chalcopyrite CdGeP2 (I-42d) by HSE06 → calculated band gap E_g 1.68 eV [measured: band gap = 1.72 eV (chalcopyrite)]
BiRbGeS4 (P21/c, #14), on the r2SCAN+rVV10 structure by DD-RSH-CAM with spin-orbit coupling → calculated band gap E_g 2.68 eV [measured: BiRbGeS4 (monoclinic): band gap = 2.23 eV]
farringtonite Mg3(PO4)2 (P21/c) by rev-vdW-DF2 → lattice parameter a 5.110 angstrom, lattice parameter b 8.265 angstrom, c lattice constant 8.887 angstrom, ∠(a, c) 121.05 ° [measured: a = 7.604, b = 8.239, c = 5.079 Å (farringtonite, Mg3(PO4)2-I, 298 K, P21/n setting, powder XRD, on the paper's own axes)]
ThOSe (P4/nmm), on the r2SCAN structure by r2SCANh → calculated band gap E_g 1.77 eV [measured: band gap = 1.65 eV (single crystal, single-crystal optical absorption)]
thallium mercury selenide Tl2Hg3Se4 (C2/c, #15) by r2SCAN+D4 → lattice parameter a 12.123 angstrom, lattice parameter b 6.966 angstrom, c lattice constant 13.449 angstrom, ∠(a, c) 115.97 °
thulium cadmium sulfide Tm2CdS4 (Fd-3m, #227), on the r2SCAN structure by PBE0 (remark: 4f levels left out) → calculated band gap E_g 2.82 eV [measured: optical gap = 2.4 eV (spinel, approximate, optical absorption)]
vacancy-ordered double perovskite Cs2TeBr6 (Fm-3m) by LDA → lattice parameter a 10.568 angstrom [measured: a = 10.869 Å (powder, synchrotron X-ray diffraction)]
CdSiP2 chalcopyrite by r2SCAN+rVV10 → ω_max(Γ) with LO-TO splitting 508 1/cm
intermetallic Fe2VSn (Fm-3m, #225) by r2SCAN → local spin moment on Fe 2.22 μ_B
SrO2H2 (Pnma, #62) by vdW-DF3-opt2 → lattice parameter a 9.821 angstrom, lattice parameter b 3.895 angstrom, c lattice constant 6.005 angstrom
ZrGeTe4 (Cmc21, #36), on the r2SCAN+rVV10 structure by QSGW with the vertex → calculated band gap E_g 0.79 eV [measured: band gap = 0.5 eV (photoresponse onset)]
zirconium sulfide ZrS3 (P21/m, #11) by revPBE → ω_max(Γ) with LO-TO splitting 525 1/cm
PbCrO4 (P21/c) by B3LYP → incompressibility 25 GPa [measured: bulk modulus = 57 GPa (powder, 295 K, X-ray diffraction in a diamond cell)]
Cs2TeI6 (Fm-3m) by LAK → lattice parameter a 11.937 angstrom [measured: a = 11.7 Å (K2PtCl6 type, X-ray powder diffraction)]
TiOCl (Pmmn, #59) by optB88-vdW → local spin moment on Ti 0.00 μ_B
lanthanum osmium antimonide LaOs4Sb12 (Im-3, #204) by r2SCANh → magnetic moment per atom 0.04 μ_B/atom
CrS (C2/c) by RPBE (remark: in its own antiferromagnetic order) → magnetic moment per atom 0.00 μ_B/atom
cubic TiEuO3 by B3LYP (remark: in its own antiferromagnetic order) → magnetic moment per atom 0.00 μ_B/atom [measured: TiEuO3 (perovskite, slightly tetragonal at low temperature, I4/mcm): saturation moment per atom = 1.346 μB (powder, SQUID magnetometry)]
GdFe3(BO3)4 (R32) by BEEF-vdW → G (polycrystalline average) 48.9 GPa, isotropic modulus of elasticity E 132 GPa, Poisson's ratio (polycrystalline average) 0.353, elastic modulus C11 278 GPa, elastic modulus C12 161 GPa, elastic modulus C13 88.7 GPa
Ca2Ge (Pnma) by r2SCAN0 → calculated minimum direct energy gap 1.53 eV
potassium silver indium selenide K2AgIn3Se6 (C2/c, #15), on the r2SCAN+rVV10 structure by CAM-B3LYP → calculated band gap E_g 4.61 eV
CeTl2P2S7 (P21/c, #14) by HSE06 → magnetic moment per atom 0.08 μ_B/atom
cubic TiBaO3 (Pm-3m, #221) by r2SCAN+D3 → lattice parameter a 3.982 angstrom [measured: a = 4.01 Å (cubic, above 120 C)]
chlorargyrite (AgCl) by r2SCAN0 → elastic modulus C33 68.4 GPa, elastic modulus C44 7.0 GPa, elastic modulus C66 7.0 GPa [measured: C44 = 6.25 GPa (NaCl structure, single crystal, 298 K)]